Crystal, Symmetry, System, Functional, Remark, Result, measured
vanadium indium oxide (V3InO6), "R3, #146", -, MACE-MPA-0 (machine-learned potential), doubtful; without LO-TO splitting, highest optical phonon frequency at Γ 804 1/cm, -
tetragonal BaO2, I4/mmm, -, WC, -, cell volume per atom 16.3 Å³ per atom, volume 16.33 Å³/atom (diffraction)
Ag2SeBr6, "Fm-3m, #225", -, GGA-PBEsol, doubtful, mean clamped-ion dielectric constant 7.491; direction-averaged n(0) 2.737, -
GeSe, -, "sheet, +0.5% biaxial strain in its plane", DFT-LDA, -, lowest q = 0 optical phonon frequency ν_opt (minus sign if imaginary) 71.48 1/cm, -
Ge2S3Te, "R-3m, #166", -, GGA-PBE, -, formation energy per atom -0.19 eV/atom, -
InGaAl2S6, R3, -, revPBE+D3(BJ), doubtful: it includes the strain energy of another functional's geometry, formation energy per atom -0.97 eV/atom, -
cesium neodymium telluride (CsNdTe2), "R-3m, #166", -, GGA-PBEsol, -, total magnetic moment per atom 0.75 μB/atom, -
BiMn2SbO6, "R3, #146", -, GGA-PBE, -, largest local magnetic moment (spin contribution) 3.741 μB, -
LiSbS2, R-3m, -, GGA-PBEsol, -, electron effective mass 0.27 m_0, -
GeZrO3, "I4/m, #87", under 1.5 GPa pressure, DFT-LDA, -, electron effective mass 0.42 m_0, -
ZnGeBr6, -, "sheet, on the lattice of CdGeBr6", HSE06@PBE, -, calculated minimum vertical band gap 2.651 eV, -
SbAl5PAs5, "Cm, #8", -, r2SCAN meta-GGA, -, calculated band gap 0.37 eV, -
rhombohedral double perovskite Ba2BiTaO6, -, +3% (10-10) biaxial strain, GGA-PBEsol, -, cell volume per atom 16.1 Å³ per atom, -
intermetallic Gd3Cu8Al, "P6_3/mmc, #194", -, PBE+U, -, largest local magnetic moment (spin contribution) 7.000 μB, -
α-quartz-type BPO4, -, +1% (0001) biaxial strain, GGA-PBEsol, -, cell volume per atom 9.8 Å³ per atom, unstrained BPO4 (P3121): volume 9.48 Å³/atom (diffraction)
LiCa2Al, Fm-3m, -, LDA (VWN), -, calculated band gap 0.00 eV, -